Calculated properties

Mg2Zn2S3Te in Amm2 by r2SCAN meta-GGA (remark: without LO-TO splitting) → highest Γ-point phonon frequency 386 cm^-1
wurtzite MgTe by DFT (PBEsol) (remark: without LO-TO splitting) → highest Γ-point phonon frequency 261 cm^-1
TaAlRu3 in Cmcm by DFT (PBEsol) (remark: without LO-TO splitting) → highest Γ-point phonon frequency 338 cm^-1
ilmenite-type MgGeO3 in R-3, -3% biaxial strain in the (10-10) plane by rigid-ion Morse (force field) (remark: without LO-TO splitting) → highest Γ-point phonon frequency 906 cm^-1; vs measured: unstrained MgGeO3 (R-3): highest zone-centre phonon 719 cm⁻¹ (powder, 293 K, Raman spectroscopy)
Ba2AuO2Cl in R-3m by MACE-MPA-0 (machine-learned potential) (remark: without LO-TO splitting) → highest Γ-point phonon frequency 508 cm^-1
InGa2AlP4 in R3m by r2SCAN meta-GGA (remark: without LO-TO splitting) → highest Γ-point phonon frequency 448 cm^-1
TlHBr in Immm by PET-MAD-S 1.6 (machine-learned potential) (remark: without LO-TO splitting) → highest Γ-point phonon frequency 4419 cm^-1
Ag3PS4 in P-43m, +1.5% biaxial strain in the (111) plane, other dimensions held by DFT (PBEsol) (remark: without LO-TO splitting) → highest Γ-point phonon frequency 450 cm^-1
Ti5Ga in Cmmm by SevenNet-0 (machine-learned potential) (remark: doubtful: it relaxed to a cell whose proportions differ from the given one's by over 8%; without LO-TO splitting) → highest Γ-point phonon frequency 176 cm^-1
YZrInAl in P4mm by DFT (PBEsol) (remark: without LO-TO splitting) → highest Γ-point phonon frequency 239 cm^-1
Y6InBiO2 in Fm-3m, +0.5% uniaxial strain along [110] by PET-OMAD-S (machine-learned potential) (remark: without LO-TO splitting) → highest Γ-point phonon frequency 419 cm^-1
NiAg3 in Pm-3m by MACE-MPA-0 (machine-learned potential) (remark: without LO-TO splitting) → highest Γ-point phonon frequency 171 cm^-1
RbK3Na2P2 in P3m1 by DFT (PBEsol) (remark: without LO-TO splitting) → highest Γ-point phonon frequency 179 cm^-1
CoPt3 in C2/m, +3.6% biaxial strain in the (001) plane, other dimensions held by HSE06 hybrid DFT (remark: without LO-TO splitting) → highest Γ-point phonon frequency 175 cm^-1
Ti3Mo2 in R-3m by HSE06 hybrid DFT (remark: without LO-TO splitting) → highest Γ-point phonon frequency 260 cm^-1
Ba4N2HI in R-3m by PET-OMat-S (machine-learned potential) (remark: without LO-TO splitting) → highest Γ-point phonon frequency 650 cm^-1
Mn2N in P63/mmc, at 2 GPa by r2SCAN meta-GGA (remark: without LO-TO splitting) → highest Γ-point phonon frequency 587 cm^-1
La3ZnIn2 in P4/mmm, +0.75% biaxial strain in the (001) plane by HSE06 hybrid DFT (remark: without LO-TO splitting) → highest Γ-point phonon frequency 115 cm^-1
Ti3Pb in Cmcm by DFT (PBEsol) (remark: without LO-TO splitting) → highest Γ-point phonon frequency 270 cm^-1
Be2CdZn2S5 in R3m, on the lattice of Be2CdZn2Se5 by DFT (PBEsol) (remark: without LO-TO splitting) → highest Γ-point phonon frequency 543 cm^-1
ScS in P-6m2 by PET-OMAD-S (machine-learned potential) (remark: without LO-TO splitting) → highest Γ-point phonon frequency 327 cm^-1
Al2Sn2Se3S in Fmm2, -3% uniaxial strain along [010] by PET-OMat-S (machine-learned potential) (remark: without LO-TO splitting) → highest Γ-point phonon frequency 426 cm^-1
Y3AlC in Pm-3m by HSE06 hybrid DFT (remark: doubtful: differences from other cells or methods may come from unequal k-meshes, smearings or other settings; without LO-TO splitting) → highest Γ-point phonon frequency 350 cm^-1
Zr2VAl3 in R-3m, -2.4% uniaxial strain along [0001] by DFT (PBEsol) (remark: without LO-TO splitting) → highest Γ-point phonon frequency 467 cm^-1
CuAlGe in F-43m by DFT-LDA (remark: without LO-TO splitting) → highest Γ-point phonon frequency 281 cm^-1
TlInCl2F4 in C2/m by r2SCAN meta-GGA (remark: without LO-TO splitting) → highest Γ-point phonon frequency 477 cm^-1
HgSn in Pm-3m by r2SCAN meta-GGA (remark: without LO-TO splitting) → highest Γ-point phonon frequency 63 cm^-1
MnCo in Pmma, +0.5% biaxial strain in the (001) plane by HSE06 hybrid DFT (remark: without LO-TO splitting) → highest Γ-point phonon frequency 316 cm^-1
Ta3In in P4/mmm by DFT-LDA (remark: without LO-TO splitting) → highest Γ-point phonon frequency 189 cm^-1
CaSnO3 in R-3 by r2SCAN meta-GGA (remark: without LO-TO splitting) → highest Γ-point phonon frequency 624 cm^-1
Cd5S2Se3 in R3m, -1% biaxial strain in the (0001) plane by PET-OMat-S (machine-learned potential) (remark: without LO-TO splitting) → highest Γ-point phonon frequency 276 cm^-1
In3P2Sb in P-4m2 by DFT (PBEsol) (remark: without LO-TO splitting) → highest Γ-point phonon frequency 305 cm^-1; vs measured: In3P2Sb (alloy, F-43m): highest zone-centre phonon 295 cm⁻¹ (film, room-temperature Raman scattering)